Computed values

GaAl₂ (P3̄m1, trigonal), (0001)-plane biaxial strain: +2.4% | PBEsol (remark: doubtful) | strain energy: 5.070 meV atom⁻¹
MgCdAlGa3S8 (R3m) | MACE-MPA-0 (machine-learned potential) (remark: without LO-TO splitting) | highest Γ-point phonon frequency: 380 cm-1
ordered Hf₀.₅Zr₀.₅O₂ (P4̄m2, tetragonal), +3.6% biaxial (001) strain at constant perpendicular cell length | PBE | strain energy: 47.66 meV atom⁻¹ | direction-averaged in-plane stress σip (positive for tension): 17.49 GPa
CdAlS₂Cl (P2/m, monoclinic) | PBE | me*: 0.25 m_e
ordered Ge₀.₅Si₂.₅N₄ (I4̄, tetragonal), (100)-plane biaxial strain: +2.25% | PET-MAD-S 1.6 (machine-learned potential) | strain energy: 11.13 meV atom⁻¹ | direction-averaged in-plane stress σip (positive for tension): 8.135 GPa
Sr₂NbTiO₆ (P4/mmm, tetragonal) | PBEsol | formation energy from the elements: -3.1 eV atom⁻¹
B₂PN, 2D form, biaxial strain ε∥ = +1.5% | r2SCAN (remark: without LO-TO splitting) | highest Γ-point phonon frequency: 1188 cm-1
SrSc2TiO6 (R32) | HSE06 | computed band gap Eg: 3.6 eV
NbMo₅N₆ (C2/m, monoclinic) | PBEsol | N(E) within ~0.4 eV of EF: 0.438 states/eV per atom
Al8Se5S3 (P3m1) | PET-OMat-S+D3(BJ) (machine-learned potential) | formation energy from the elements: -0.7 eV atom⁻¹
Cs2LiMnC6N6 (Fm-3m), -2% uniaxial strain along [110] | PBE | volume: 19 Å^3/atom; vs experimental value: unstrained Cs2LiMnC6N6 (Fm-3m): volume 18.96 Å³/atom (diffraction)
Sc₂GaAlO₆ (Cm, monoclinic) | WC | me*: 0.44 m_e
ordered Mg₀.₃₇₅Zn₀.₆₂₅O (Pm, monoclinic) | WC | computed lowest direct bandgap: 1.591 eV
Zr6CN3 (R3), -3% biaxial strain in the (0001) plane | PET-MAD-S 1.6 (machine-learned potential) | strain energy: 30.92 meV atom⁻¹ | direction-averaged in-plane stress σip (positive for tension): -11.73 GPa
CSiO₄ (I4₁md, tetragonal) | PBEsol | volume: 10 Å^3/atom
Ti₂Ta₃Nb₃C₄ (P3m1, trigonal), uniaxially strained by -1% along [0001] | r2SCAN | cell length a: 3.109 Å | c: 19.57 Å | crystallographic density Dx: 9.784 g/cm^3 | mean distance to the closest neighbouring atom: 2.176 Å | shortest C nearest-neighbour distance: 2.155 Å | distance from carbon to the furthest atom in its first coordination sphere: 2.192 Å
hieratite (potassium silicofluoride), uniaxially strained by -1.6% along [001] | PBE | crystallographic density Dx: 2.611 g/cm^3 | mean distance to the closest neighbouring atom: 1.988 Å | shortest Si nearest-neighbour distance: 1.717 Å | distance from silicon to the furthest atom in its first coordination sphere: 1.722 Å | average transverse strain: 0.500 %; vs experimental value: unstrained K2SiF6 (cubic, Fm-3m): density 2.67 g/cm³ (290 K)
Mg₅ZnSe₆ (C2/m, monoclinic) | MACE-MPA-0 (machine-learned potential) | volume: 21 Å^3/atom
Rb₂K₂Mn₃O₆ (C2/m, monoclinic) | PBE+U | computed gap between occupied and unoccupied bands at the sampled k-points (may overestimate the band gap, reported as 0 below 0.1 eV): 0.00 eV
Y₂CdSe₄ (P6̄m2, hexagonal) | PBEsol | volume: 32 Å^3/atom
ordered Ta₀.₂₅Nb₀.₇₅O₂ (Cmmm, orthorhombic), uniaxially strained by +0.5% along [001] | PBEsol | volume: 12 Å^3/atom
ordered NbS₁.₅Se₀.₅ (P3m1, trigonal) | GFN1-xTB (tight binding) | wavenumber of the lowest-lying optical phonon at the Brillouin zone centre (negative if imaginary): -47.48 cm-1
Nb₂WReS₈ (P3m1, trigonal) | PBE+D3(BJ) | crystallographic density Dx: 6.281 g/cm^3 | mean distance to the closest neighbouring atom: 2.429 Å | cell length a: 3.239 Å | c: 23.63 Å | average distance from the Re site to its 6 nearest neighbors: 2.392 Å
molybdic oxide, 2D form, uniaxial ΔL/L0 = -0.5% along the in-plane direction orthogonal to a shortest lattice vector | r2SCAN | ionization energy: 8.9 eV